[r²SCAN+SOC] Y2Ir4CuP3 [P-4m2, #115], P-site Te (Te_P) (4-fold site), 1-in-12 replacement (remark: doubtful: the average over energy may be far from the value at the Fermi level itself, and can even change the other way): N(E) within ~0.4 eV of E_F = 0.352 states/eV per atom
[r2SCAN] Ge3Si11 [Cm]: a-axis length = 16.89 Å, b = 3.880 Å, lattice constant c = 9.493 Å, angle β between the conventional lattice vectors a and c = 112.0 degrees
[optB88-vdW] BaGa2Al4, slab model of the (110) surface, thickness t ≈ 9 Å (ordered-cell indices), In substitution at the outermost Ga sites (remark: doubtful): N(E) within ~0.2 eV of E_F = 0.379 states/eV per atom
[r²SCAN+rVV10] Al5P3AsSb [R3m], (11-20) surface, 8.0 Å film: ionization potential (IP) = 5.4 eV
[PBEsol+U] tetragonal LaVO4 [I4_1/amd, #141], vanadium-site Li (Li_V), 1-in-6 replacement: net μ_spin per cell = 4 μB, largest local spin magnetic moment μ_spin = 0.845 μB
[r²SCAN+D3(BJ)-ATM] Sr2MgSn [Fm-3m, #225], (110) surface, thickness t = 14.2 Å: theoretical band gap = 0.0 eV
[PBEsol] Ni6CuAl5 [C2/m, #12], Ni-site Rh (Rh_Ni) (next to 7 Al, 1 Cu and 6 Ni), 1-in-12 replacement: substitution energy = -0.6 eV
[HSE06] BaAuNiSn2, slab model of the (100) surface, thickness t ≈ 9 Å (ordered-cell indices), In substitution at the outermost Sn sites: N(E) within ~0.2 eV of E_F = 0.458 states/eV per atom
[rVV10] 1T-HfTe2 [P-3m1], Gd substituting for Hf, 1 in 9: a-axis length = 4.058 Å, lattice constant c = 6.724 Å, average of the 6 shortest interatomic distances from the doping site = 3.058 Å, relative variation of the volume per atom = 1.826 %
[LDA] spinel ZnCr2Se4: magnetic moment per atom = 0.8 Bohr magnetons per atom [observed: saturation moment per atom 0.8571 μB (spinel, 2 K, magnetisation)]
[HSE06] Cu2SnSiF12 [P-1, #2]: ΔH_f = -2.5 eV per atom
[PBEsol] SnSiGe2 [Pmc2_1, #26], (010) surface, H-terminated 7.1 Å slab: E_surf with the bulk solid and H2 molecules as reference states = 0.373 J/m^2
[HISS+SOC] VMo [Pm-3m, #221], (110) surface, thickness t = 8.6 Å: N(E) within ~0.2 eV of E_F = 0.538 states/eV per atom
[r2SCAN] Fe2CoNi3 [Cmmm, #65], (100) surface, thickness t = 6.9 Å: average nearest-neighbor distance = 2.437 Å, distance between the top and bottom atomic planes of the slab = 5.258 Å, shortest interatomic distance d_min = 2.428 Å
[HSE06] Sc4P2SeS [C2/c, #15]: N(E) within ~0.4 eV of E_F = 0.290 states/eV per atom, alloy formation enthalpy from the Pmmn parent compounds Sc2PSe and Sc2PS = 2.968 meV per atom
[HSE06] CaMgF4 [C2/c], (110) surface, 9.6 Å film: surface energy σ = 0.6 J/m^2
[HSE06] Fr2NaAlCl6 [Fm-3m, #225], (110) surface, thickness t = 10.9 Å: electron affinity = 2.4 eV
[HSE06+D3] Ga2Te5 [Cmc21], sheet, 2 layers: theoretical band gap = 1.4 eV [observed: Ga2Te5 (I4/m): smallest direct gap 1.36 eV (film, optical absorption corrected for scattering)]
[PBEsol] Au3Cu, slab model of the (0001) surface, approximately 12 Å in thickness, {0001}-oriented in the parent hexagonal frame, silver in place of the outermost gold: average nearest-neighbor distance = 2.728 Å, distance between the outermost atomic planes = 9.404 Å, minimum distance d_min from a substitution site to any atom in the rest of the slab = 2.794 Å
[r2SCAN] In3Al2GaSb6 [P31m, #157]: incompressibility = 49 GPa
[PBEsol+DMFT] Mn5Ge [Cmmm, #65], (100) surface, thickness t = 3.7 Å: highest long-lived on-site d-electron moment in the paramagnetic (PM) phase = 3.192 μB, largest unscreened (instantaneous) d-shell local moment = 3.437 μB
[HSE06] CoNi2Si3 [P2_1/m, #11] (remark: doubtful: it includes the strain energy of another functional's geometry): ΔH_f = -0.4 eV per atom
[HSE06] Cs4RhO4 [I4/m, #87], (100) surface, thickness t = 17.2 Å (remark: not the ground state): average nearest-neighbor distance = 2.307 Å, distance between the top and bottom atomic planes of the slab = 16.88 Å, shortest interatomic distance d_min = 1.875 Å
[PET-OMat-S (machine-learned potential)] BaCoRhGe2 [I-4m2], (100) surface, 4.1 Å film: surface energy σ = 1.0 J/m^2